FePt$_2$Pd [P4/mmm]; GGA-PBEsol (remark: not the ground state); c$_{12}$ 211.4 GPa; c$_{13}$ 190.6 GPa; c$_{33}$ 307.7 GPa; c$_{44}$ 109.2 GPa; max. atomic spin moment m$_s$ 3.205 Bohr magnetons; Voigt-Reuss-Hill Poisson ratio ν$_{VRH}$ 0.335
B2 CoTi [Pm-3m]; r²SCAN; c$_{12}$ 102.4 GPa; c$_{44}$ 89.23 GPa; max. atomic spin moment m$_s$ 1.378 Bohr magnetons; Voigt-Reuss-Hill Poisson ratio ν$_{VRH}$ 0.267; polycrystalline longitudinal elastic wave velocity v$_l$ 6.467 km/s; isotropic aggregate V$_S$ 3.644 km/s; vs experiment: C12 = 129 GPa (rectangular parallelepiped resonance), C44 = 68 GPa (rectangular parallelepiped resonance)
NiMn [P4/mmm], on the lattice of IrMn; GGA-PBE; c$_{12}$ 9.92 GPa; c$_{13}$ 92.77 GPa; c$_{33}$ 154.6 GPa; c$_{44}$ 68.00 GPa; max. atomic spin moment m$_s$ 3.522 Bohr magnetons; Voigt-Reuss-Hill Poisson ratio ν$_{VRH}$ 0.298
Co [Fm-3m]; r²SCAN; c$_{12}$ 179.9 GPa; c$_{44}$ 171.5 GPa; max. atomic spin moment m$_s$ 1.854 Bohr magnetons; Voigt-Reuss-Hill Poisson ratio ν$_{VRH}$ 0.285; polycrystalline longitudinal elastic wave velocity v$_l$ 6.304 km/s; isotropic aggregate V$_S$ 3.454 km/s; vs experiment: C12 = 160 GPa (298 K), C44 = 92 GPa (298 K), Poisson's ratio = 0.337 (β (fcc), 298 K); Co (P63/mmc): longitudinal speed of sound = 5.73 km/s (298 K), transverse speed of sound = 3 km/s; Co (cubic close-packed (fcc), nanocrystalline, Fm-3m): ordered moment = 1.8 μB (film, 21.6 nm, for Co, 300 K, SQUID magnetometry)
alpha′-CoFe; GGA-PBEsol; c$_{12}$ 177.8 GPa; max. atomic spin moment m$_s$ 2.714 Bohr magnetons; Voigt-Reuss-Hill Poisson ratio ν$_{VRH}$ 0.301; polycrystalline longitudinal elastic wave velocity v$_l$ 6.318 km/s; isotropic aggregate V$_S$ 3.370 km/s; elastic Debye temperature θ$_D$ 504.6 K; vs experiment: ordered moment = 2.9 μB (for Fe, ordered alloy, neutron diffraction and magnetometer)
CsCl-type VFe, lattice fixed to that of VRu; GGA-PBEsol (remark: doubtful); c$_{12}$ 54.62 GPa; c$_{44}$ 55.44 GPa; max. atomic spin moment m$_s$ 1.600 Bohr magnetons; vs experiment: unstrained VFe (CsCl type, ordered, Pm-3m): ordered moment = 1.14 μB (for Fe, approximate, derived from sublattice moments of 80% ordered sample)
HfCrC$_2$ [P4/mmm]; r²SCAN (remark: not the ground state); c$_{12}$ 130.1 GPa; c$_{13}$ 100.7 GPa; c$_{33}$ 474.4 GPa; c$_{44}$ 145.6 GPa; max. atomic spin moment m$_s$ 2.432 Bohr magnetons; Voigt-Reuss-Hill Poisson ratio ν$_{VRH}$ 0.278
stishovite (SiO$_2$) [P4$_2$/mnm]; GGA-PBE (remark: doubtful); c$_{12}$ 166.6 GPa; Voigt-Reuss-Hill Poisson ratio ν$_{VRH}$ 0.200; polycrystalline longitudinal elastic wave velocity v$_l$ 11.43 km/s; vs experiment: C12 = 211 GPa (stishovite (rutile structure), 298 K), Poisson's ratio = 0.217 (stishovite, 298 K, isotropic aggregate average from single-crystal elastic constants), longitudinal speed of sound = 11.7 km/s (stishovite, 298 K, isotropic average from elastic moduli)
bcc Fe [Im-3m]; LDA; c$_{12}$ 187.6 GPa; c$_{44}$ 147.2 GPa; max. atomic spin moment m$_s$ 2.057 Bohr magnetons; vs experiment: C12 = 134.7 GPa (bcc, single crystal, 298 K), C44 = 116 GPa (α, 298 K), ordered moment = 2.2 μB (for Fe, polarized neutron diffraction)
Ni [Fm-3m]; GGA-PBE; c$_{12}$ 157.2 GPa; c$_{44}$ 130.6 GPa; max. atomic spin moment m$_s$ 0.673 Bohr magnetons; Voigt-Reuss-Hill Poisson ratio ν$_{VRH}$ 0.291; polycrystalline longitudinal elastic wave velocity v$_l$ 6.023 km/s; isotropic aggregate V$_S$ 3.270 km/s; vs experiment: C12 = 147.3 GPa (single crystal, 293 K, adiabatic), C44 = 124.7 GPa (cubic, single crystal, 298 K), ordered moment = 0.6 μB (for Ni, reduced to saturation at 0 K), Poisson's ratio = 0.3 (fcc, 298 K), longitudinal speed of sound = 6040 m/s, or 6.04 km/s (298 K), transverse speed of sound = 2.96 km/s (293 K, isotropic solid)
rutile HfO$_2$; r²SCAN (remark: doubtful); c$_{12}$ 200.0 GPa
awaruite (Ni$_3$Fe); GGA-PBEsol; c$_{12}$ 177.9 GPa; c$_{44}$ 145.4 GPa; max. atomic spin moment m$_s$ 2.828 Bohr magnetons; Voigt-Reuss-Hill Poisson ratio ν$_{VRH}$ 0.293; polycrystalline longitudinal elastic wave velocity v$_l$ 6.348 km/s; isotropic aggregate V$_S$ 3.434 km/s; vs experiment: C12 = 148 GPa (298 K), C44 = 124 GPa (298 K), ordered moment = 2.97 μB (Cu3Au type (L1_2), for Fe, 298 K, neutron diffraction and magnetization)